Computed values

[SevenNet-l3i5 (machine-learned potential)] Pb2ZrTiO6 (Pmm2): cell volume per atom = 14.5 Å³ per atom
[DFT (PBE)] wurtzite MgTe (P63mc): cell volume per atom = 34.5 Å³ per atom; vs expt.: volume = 33.00 Å³/atom (diffraction)
[DFT (PBEsol)] SrMgAgN (F-43m): lowest zone-centre optic mode frequency (negative when imaginary) = -193.3 cm-1
[DFT (PBEsol)] TiPtSe4, 2D sheet: formation energy from the elements = -0.65 eV per atom
[rev-vdW-DF2] PBr3 (P63), +1% biaxial strain in the (0001) plane: computed Eg (direct) = 2.906 eV
[DFT (PBE)] Ba2SrTi3O9 (Pmm2): CBM effective mass = 0.65 m0
[r2SCAN+rVV10] NaAuC2N2 (R-3), pressurized to 5 GPa: CBM effective mass = 0.10 m0
[DFT (PBEsol)] HfZr2TaSi4 (Pmmm): cell length a = 3.788 angstrom, lattice parameter b = 4.686 angstrom, c-axis lattice parameter = 7.594 angstrom, density = 8.060 g/cm^3, mean nearest-neighbour (NN) spacing = 2.666 angstrom, shortest bond length from Zr to its first coordination sphere = 2.707 angstrom
[r2SCAN meta-GGA] W3S5Se, sheet, +2.25% uniaxial strain along a shortest lattice vector (remark: doubtful): E_vac − E_CBM = 3.94 eV
[HSEsol] MnPTe3, 2D sheet: maximum local spin moment = 1.274 μB
[PBE+D3(BJ)] LiMo3Se6 (P-3m1): cell volume per atom = 18.3 Å³ per atom
[PBE+D2] ScAl3N4 (P-43m): mean electronic dielectric constant ε∞ = 5.306, directionally averaged long-wavelength refractive index = 2.304, extraordinary minus ordinary refractive index = 0.000